Calculations on portlandite slaked lime with PET-MAD (a learned potential that was trained on r2SCAN), at its own relaxed structure and not DFT's yield a formation energy of -2.0 eV per atom. Experimentally, it has a formation enthalpy of -986.09 kJ/mol (portlandite, 298 K).
With revTPSS, we obtain for D023 HfAl3 (I4/mmm) a volume of 17 Å3/atom.
With vdW-DF3-opt2, we obtain for L12 TaRh3 a formation energy of -0.6 eV per atom.
With HSE06, we obtain for rhombohedral beryllium silicate (R-3) a lattice parameter a of 12.468 Å and a unit-cell edge length c of 8.242 Å. In experiments on it, a = 12.45, c = 8.23 Å (phenakite).
With HSE06, corrected for spin-orbit coupling, we obtain for Pb3BiV3O12 (Cc) a calculated VBM–CBM gap of 3.5 eV.
With HSE06, we obtain for hexagonal YAuGe (P6_3mc) a lattice parameter a of 4.439 Å and a unit-cell edge length c of 7.318 Å. Measurements on it find a = 4.406, c = 7.301 Å (single crystal, 295 K, single-crystal X-ray diffraction).
Calculations on ferroelectric strontium bismuth niobate with r2SCAN, corrected for spin-orbit coupling yield a calculated VBM–CBM gap of 2.8 eV. Experiment gives it a band gap of 3.43 eV (powder, UV-visible absorption edge).
Calculations on cubic holmium nitride (Fm-3m) with rev-vdW-DF2 yield a formation energy of -1.9 eV per atom. When it is measured, the formation enthalpy is -356 kJ/mol (rock salt).